Q: What does PBE give for an atomically thin sheet of WSe2 (using the WS2 cell parameters)?
A: The calculated band gap is 1.45 eV.

Experimentally, ZrN (Fm-3m) has a volume of 11.99 Å³/atom (diffraction).
Q: What does r²SCAN give for cubic ZrN?
A: The volume is 12.0 Å^3/atom.

Task: estimate the rev-vdW-DF2 result for 1T-PtSe2 (P-3m1) (+2% uniaxial strain along [0001], other dimensions held).
Answer: min. optical phonon freq. at Γ (imag. as negative) 163.2 cm⁻¹

Q: What does LDA give for ScGe2TaO6 (Fm-3m)?
A: The volume is 12.3 Å^3/atom.

Task: estimate the WC result for KNaGeAs2 (Ima2, #46) (biaxially strained by -1.5% in the (001) plane).
Answer: volume 27.7 Å^3/atom

Task: estimate the PBE+D3(BJ) result for Al4TeSeS2 (P3m1, #156).
Answer: min. optical phonon freq. at Γ (imag. as negative) 22.71 cm⁻¹

Task: estimate the PBE result for Al2CS (R3m, #160).
Answer: calculated smallest valence-to-conduction band gap at the same k-point 1.791 eV

Task: estimate the LDA result for L12 PdAu3 (Pm-3m, #221).
Answer: D(E) averaged from about 0.2 eV below to about 0.2 eV above E_F 0.361 states/eV per atom and Fermi-surface average of v_F 8.830 10⁵ m/s

Q: What does LDA give for D03 Fe3Ni (at 12 GPa)?
A: The D(E) averaged from about 0.2 eV below to about 0.2 eV above E_F is 1.348 states/eV per atom, the Fermi-surface average of v_F is 1.804 10⁵ m/s, the spin polarisation near the Fermi level is -53.02 % and the maximum spin magnetic moment on a single atom is 2.514 μB.

Q: What does PW91 give for BaPbSn2O6 (P4/mmm, #123) (remark: doubtful: it includes the strain energy of another functional's geometry)?
A: The E_f is -1.72 eV atom⁻¹.

Task: estimate the non-SCC DFTB+LJ (tight binding) result for C5Si (P3m1) (+1.5% biaxial strain in the (0001) plane).
Answer: average electron effective mass 0.57 m0

Q: What does PBEsol give for AuInSn2 (P4mm, #99) (+1.5% biaxial strain parallel to (001), zero out-of-plane strain)?
A: The calculated band gap is 0.00 eV.

Task: estimate the PBEsol result for BaCaPd4Bi4 (I4/mmm, #139).
Answer: volume 25.6 Å^3/atom

Q: What does LDA give for BiScSTe2 (R3m, #160) (remark: doubtful: it includes the strain energy of another functional's geometry)?
A: The E_f is -0.93 eV atom⁻¹.

Task: estimate the MACE-MPA-0 (machine-learned potential) result for KScSn2O6 (Amm2, #38).
Answer: volume 13.9 Å^3/atom

Task: estimate the MACE-MPA-0 (machine-learned potential) result for TaSiC2 (P3m1, #156).
Answer: E_f -0.07 eV atom⁻¹

Q: What does MACE-MPA-0 (machine-learned potential) give for HfTaSiGe (Pm, #6)?
A: The E_f is -0.48 eV atom⁻¹.

Q: What does PBE give for LiAg7 (Fm-3m, #225) (shear strain of +3% between the [001] and [110] directions) (remark: doubtful: the k-mesh, or the interpolation on it, may be too coarse)?
A: The D(E) averaged from about 0.2 eV below to about 0.2 eV above E_F is 0.285 states/eV per atom.

Q: What does PBEsol give for PdIr (R-3m, #166) (biaxially strained by +2.4% in the (0001) plane)?
A: The volume is 14.7 Å^3/atom.

Q: What does SevenNet-l3i5+D3(BJ) (machine-learned potential) give for TaNbV2O10 (Amm2, #38) (biaxially strained by +2% in the (001) plane)?
A: The elastic strain energy is 6.183 meV/atom and the mean in-plane stress σ_∥ (positive = tensile) is 3.070 GPa.

Q: What does PBEsol give for GaSbP6 (R3m, #160) (biaxially strained by -2% in the (0001) plane)?
A: The volume is 18.5 Å^3/atom.

Task: estimate the PBEsol result for La2Ru3Fe3Si4 (P2/m, #10) (-1% uniaxial strain parallel to [010]) (remark: doubtful).
Answer: elastic strain energy 0.932 meV/atom

Q: What does PBEsol give for HgAsSe2 (R-3m)?
A: The D(E) averaged from about 0.2 eV below to about 0.2 eV above E_F is 0.483 states/eV per atom and the Fermi-surface average of v_F is 7.051 10⁵ m/s.

Task: estimate the PBE result for Ti6NbN7 (R-3m, #166).
Answer: E_f -1.61 eV atom⁻¹

Q: What does MACE-MPA-0 (machine-learned potential) give for NbMo3C2N2 (P3m1, #156) (+0.8% uniaxial strain parallel to [11-20])?
A: The volume is 10.5 Å^3/atom.

Q: What does r²SCAN give for SiGe (Pmma)?
A: The min. optical phonon freq. at Γ (imag. as negative) is 107.8 cm⁻¹.

Task: estimate the PBE result for GeSi3O8 (P312).
Answer: E_f -2.50 eV atom⁻¹

Task: estimate the PBE result for Ag2PbSiS4 (C2/m, #12).
Answer: mass density 5.428 g/cc, mean NN distance 2.505 Å, cell parameter a 13.19 Å, unit-cell parameter b 3.643 Å, unit-cell edge length c 7.377 Å and β (conventional cell) 91.63 degrees

Q: What does HSE06@PBE give for an atomically thin sheet of GeBiSbS4 (isotropic in-plane strain of +1%)?
A: The calculated band gap is 1.10 eV.

Task: estimate the PBEsol result for LiReSbBi (I4/mmm, #139).
Answer: net magnetic moment μ 0.04 μB per atom

Q: What does rev-vdW-DF2 give for Pb4C3Ge (P3m1, #156)?
A: The E_f is 1.26 eV atom⁻¹.

Q: What does PBEsol give for Cs2Tl2I3Cl3 (R3m)?
A: The cell parameter a is 8.296 Å, the unit-cell edge length c is 20.08 Å, the mass density is 4.835 g/cc, the mean NN distance is 2.988 Å, the shortest I nearest-neighbour distance is 2.930 Å and the distance from iodine to the furthest atom in its first coordination sphere is 3.300 Å.